Computed values

| compound | symmetry | system | measured | functional | remark | result |
|---|---|---|---|---|---|---|
| corundum-type gallia | - | -3.6% equibiaxial strain in (10-10), other strain components zero | Ga2O3 (corundum, R-3c): highest zone-centre phonon = 686.7 cm⁻¹ (film, Raman scattering) | PBEsol | without LO-TO splitting | ω_max(Γ) 758 cm⁻¹ |
| orthorhombic Nb₂Ni₃ | Immm, orthorhombic | at the lattice parameters of Nb₂Pt₃ | - | r2SCAN | without LO-TO splitting | ω_max(Γ) 156 cm⁻¹ |
| tetragonal HfMo₅ | P4/mmm, tetragonal | - | - | LDA | - | DOS within ~0.2 eV of E_F 0.537 states/eV per atom |
| cubic RbNaS | F-43m, cubic | - | - | PBEsol | - | elastic tensor component C11 38.53 GPa; elastic tensor component C12 12.88 GPa; elastic tensor component C44 -1.88 GPa |